r2SCAN meta-GGA gives a neutral As vacancy in a sheet of GeAsSe (24-atom cell) a computed widest gap near the Fermi level of 0.978 eV and a computed gap between filled and empty levels of 0.000 eV.

DFT (PBE) predicts that monoclinic Hf1 O8 Ti2 Zr1 in Pm has a computed widest gap near the Fermi level of 3.312 eV and a computed gap between filled and empty levels of 3.312 eV.

In experiments on GaAlO3 (alloy, R-3c), the band gap is 6.45 eV (film, XPS energy-loss onset). HSE06 hybrid DFT predicts that a neutral Al-on-Ga antisite in GaAlO3 in R-3 (40-atom cell) has a computed widest gap near the Fermi level of 6.052 eV and a computed gap between filled and empty levels of 6.052 eV.

DFT (PBE) gives O substituting for N (site 4 of 8) in GeSi2N4 in Pm (1 in 16) a computed widest gap near the Fermi level of 2.216 eV and a computed gap between filled and empty levels of 0.000 eV.

Experiment gives undoped Ta2O5 (phase not stated) a band gap of 4.0 eV. DFT-LDA predicts that a N-for-O substitution (N_O) (site 1 of 3) in orthorhombic ditantalum pentoxide in Cmmm (20% N) has a computed widest gap near the Fermi level of 0.776 eV and a computed gap between filled and empty levels of 0.000 eV.

LAK gives rhombohedral Al2 Ga1 In2 N5 in R3m a computed widest gap near the Fermi level of 1.405 eV and a computed gap between filled and empty levels of 1.405 eV.

DFT-LDA predicts that a 2D sheet of Mo1 S1 Te1 has a computed widest gap near the Fermi level of 1.036 eV and a computed gap between filled and empty levels of 1.036 eV.

PBE+D3 gives a Te-for-I substitution (Te_I) in orthorhombic Ba2 I2 O1 in Ibam (25% Te) a computed widest gap near the Fermi level of 2.239 eV and a computed gap between filled and empty levels of 0.162 eV.